Computed values

| Compound | Symmetry | Case | Theory | Result | expt. |
|---|---|---|---|---|---|
| CsCeCdSe3 | Cmcm | - | PBE | spin magnetic moment μ_S on the cerium atom 0.99 μB | - |
| rock-salt ZrN | - | - | HSE06+D3 | cell parameter a 4.516 Å | a = 4.576 Å (cubic, combustion-synthesized powder) |
| hexagonal Ti5Ge3 | P6_3/mcm, hexagonal | - | r²SCAN+rVV10 | E_coh 5.37 eV per atom | - |
| corundum-type Rh2O3 | - | - | MS2 | calculated E_g^dir 1.63 eV | Rh2O3 (III, Pbca): band gap 1.2 eV |
| 2H-ZnS | - | r2SCAN-optimized structure | DD-r²SCANH with spin-orbit coupling | calculated E_g^dir 4.00 eV | band gap 3.91 eV (2H, 2 K, gap at Gamma) |
| ZrSiO4 | I41/amd | - | optB88-vdW | cell parameter a 6.648 Å; lattice constant c 6.031 Å | a = 6.621, c = 5.988 Å (diffraction) |
| NiAs-type PtSn | P63/mmc | - | vdW-DF2 | atomic volume 23 Å³/atom | volume 19.78 Å³/atom (diffraction) |
| jacobsite (MnFe2O4) | - | geometry optimized at the r²SCAN+U level | PBE0 | calculated E_g 2.4 eV | MnFe2O4 (Fd-3m): band gap 1.5 eV (nanostructure, 6 nm, diffuse reflectance) |
| monoclinic LaVO4 | P2_1/c, monoclinic | - | PBE0 | calculated E_g^dir 6.15 eV | - |
| Sr2Si5N8 | Pmn21 | on the r2SCAN structure | G0W0@r²SCAN, plus r²SCAN's shift by spin-orbit coupling | calculated E_g 5.1 eV | optical gap 4.4 eV (approximate, reflection spectrum) |
| cubic BaF2 | - | r2SCAN-optimized structure | r²SCAN with independent particles and G0W0's gap, at long wavelengths | RI 1.46; double refraction 0.000 | refractive index 1.45 (IR window material) |
| tetragonal InPS4 | I-4, tetragonal | - | rVV10 | ΔE_f -0.4 eV per atom | - |
| tetragonal Sc2Co | I4/mcm, tetragonal | - | HSE06 | cell parameter a 6.385 Å; lattice constant c 5.959 Å | a = 6.377, c = 5.618 Å (X-ray diffraction) |
| tetragonal spinel Mn3O4 | - | - | LAK | calculated E_g^dir 1.31 eV | - |
| GdRh2 | Fd-3m | - | B3LYP | magnetic moment per atom 2.3 μB/atom | net moment 2.33 μB/atom (roughly, by magnetic measurements) |
| tetragonal La10OSe14 | I4_1/acd, tetragonal | - | vdW-DF-cx | ΔE_f -2.2 eV per atom | - |